Computed values

Zn5CoZr [P4/mmm], -0.8% (001) biaxial strain / r2SCAN / volume: 16 Å³ per atom
HgPb5S4Se2 [P-6m2] / r2SCAN / volume: 33 Å³ per atom
ordered Ta0.5Nb0.5Pd3 [P-6m2] / PET-OMat-S (machine-learned potential) / volume: 16 Å³ per atom
Ta4V5 [P-3m1] / HSE12s (remark: doubtful: it relaxed to a cell whose proportions differ from the given one's by over 8%) / volume: 15 Å³ per atom
C8H4N2S2 [P21/c], 1.5 GPa / r2SCAN+D3(BJ) / volume: 11 Å³ per atom; vs experimental value: C8H4N2S2 (P21/c) at ambient pressure: volume 11.69 Å³/atom (153 K, diffraction)
CuGe2As3 [Cc], 0.5 GPa / SOGGA / volume: 21 Å³ per atom
Zn3Hg3Se4Te2 [Cm], +1.6% (100) biaxial strain / PET-MAD-S 1.6+D3(BJ) (machine-learned potential) / volume: 28 Å³ per atom
Fe2LaSi [P63/mmc] / HSE06 (remark: doubtful: the cell isn't fully relaxed) / volume: 20 Å³ per atom
carbon dioxide [P42/mnm], 0.5 GPa / rVV10 / volume: 13 Å³ per atom; vs experimental value: CO2 (Pa-3) at ambient pressure: volume 14.82 Å³/atom (150 K, diffraction)
AlPO4 [P6422], -2% biaxial strain in the (0001) plane / SevenNet-0 (machine-learned potential) / volume: 14 Å³ per atom; vs experimental value: unstrained AlPO4 (P3221): volume 12.88 Å³/atom (298 K, diffraction)
LaFCl2 [R3m] / SevenNet-0+D3(BJ) (machine-learned potential) / volume: 23 Å³ per atom
carbon ditelluride [P42/mnm] / rVV10 / volume: 35 Å³ per atom